{"compound": "Au₃CuIn₂", "system": "(110) film, about 8 Å thick, with Al for the outermost In", "method": "r2SCAN+SOC", "work function [eV]": 4.80}
{"compound": "PtCu₃", "space_group": "No. 221", "system": "(111) surface plane, 6.5 Å film", "method": "DFT-PBE", "mean distance to the nearest neighbour [Å]": 2.602, "distance between the film's outermost nuclei [Å]": 4.277, "shortest distance between two atoms [Å]": 2.596}
{"compound": "orthorhombic caesium lead bromide", "measured": "a = 5.874 Å (perovskite, on the paper's own axes), density 4.86 g/cm³ (orthorhombic)", "method": "DFT-PBEsol", "lattice constant a [Å]": 9.689, "lattice constant b [Å]": 4.548, "lattice constant c [Å]": 16.67, "density [g/cm³]": 5.243, "mean distance to the nearest neighbour [Å]": 3.087, "shortest distance between two atoms [Å]": 2.859}
{"compound": "Al2AsSb", "space_group": "R3m", "system": "(11-20) surface, 10.5 Å film", "method": "SCAN", "computed smallest direct gap [eV]": 1.173}
{"compound": "Sr₂TiMnO₆", "space_group": "No. 123", "method": "DFT-PBE", "remark": "doubtful: it includes the strain energy of another functional's geometry", "energy of formation [eV/atom]": -2.72}
{"compound": "PdAu", "space_group": "No. 166", "system": "(10-10) surface plane, 4.1 Å film", "method": "DFT-PBEsol", "mean distance to the nearest neighbour [Å]": 2.701, "distance between the film's outermost nuclei [Å]": 2.673, "shortest distance between two atoms [Å]": 2.667}
{"compound": "holmium monobismuthide", "space_group": "No. 225", "measured": "formation enthalpy -224 kJ/mol (powder, 298 K, high-temperature direct synthesis calorimetry)", "method": "DFT-PBEsol", "remark": "doubtful", "energy of formation [eV/atom]": -0.86}
{"compound": "manganese ditelluride", "space_group": "No. 205", "system": "(001) surface plane, 10.1 Å film", "method": "DFT-PBE", "remark": "doubtful", "density of states within about 0.2 eV of the Fermi level [states/eV per atom]": 0.591, "spin polarisation near the Fermi level [%]": 0.49}
{"compound": "MgMnTe₂", "space_group": "No. 115", "system": "Bi_Mn center, 1 in 8", "method": "DFT-PBE", "net spin moment of the cell [μB]": 4, "largest spin moment on one atom [μB]": 4.194}
{"compound": "Na₅LiC₆", "space_group": "No. 44", "system": "(010) surface plane, 12.1 Å film", "method": "DFT-r2SCAN", "ionization energy [eV]": 4.89}
{"compound": "CaAg", "space_group": "No. 63", "system": "(100) surface plane, 6.2 Å film", "method": "PBE+D3(BJ)", "work function [eV]": 3.22}
{"compound": "antifluorite Li2Se", "space_group": "Fm-3m", "system": "(110) surface, 8.5 Å film", "method": "MS2", "ionization energy [eV]": 5.43}
{"compound": "GeTe", "space_group": "Ibam", "measured": "GeTe (R3m): formation enthalpy -49.6 kJ/mol, or -0.257 eV per atom (at 298 K)", "method": "MACE-MPA-0 (machine-learned potential)", "remark": "doubtful: it includes the strain energy of another functional's geometry", "energy of formation [eV/atom]": 0.01}
{"compound": "Hg3Zn3Se3Te2S", "space_group": "P31m", "system": "neutral Se vacancy, 36-atom cell", "method": "DFT-r2SCAN", "mean outward shift of the defect site's first shell of neighbours [Å]": -0.266, "largest shift of a host atom [Å]": 2.191}
{"compound": "Ta₆C₅Si", "space_group": "No. 12", "system": "(100) surface plane, 14.6 Å film", "method": "DFT-PBE", "work function [eV]": 3.97}
{"compound": "calcia", "system": "(110) surface plane, 3.4 Å film", "measured": "bulk CaO (NaCl type, Fm-3m): smallest direct gap 6.88 eV (single crystal, 2 K, direct gap at X point)", "method": "DFT-r2SCAN", "computed smallest direct gap [eV]": 2.811}